1. AuCu3-type YSn3, -2.4% uniaxial deformation along [111]: DFT-PBEsol unit-cell parameter a 4.633 Å, theoretical density 7.434 g/cm^3, mean NN distance 3.241 Å, min. Y–1NN distance 3.241 Å, largest Y–ligand distance in the first coordination shell 3.311 Å, average Poisson strain 0.799 %; vs measured: unstrained YSn3 (Pm-3m): a = 4.667 Å (experimental value quoted from Kawashima et al.)
2. rock-salt HfN [Fm-3m]: DFT-PBE DOS near EF (about ±0.2 eV) 0.301 states/eV per atom, mean Fermi velocity ⟨vF⟩ 11.00 10⁵ m/s
3. Sr3ZrHfTiO9 [Amm2], +0.75% equibiaxial strain in (100): DFT-r2SCAN atomic volume 13.5 A^3/atom
4. TaS2, sheet, +2.4% biaxial strain in its plane: DFT-PBE (remark: without LO-TO splitting) highest optical phonon frequency at Γ 382 1/cm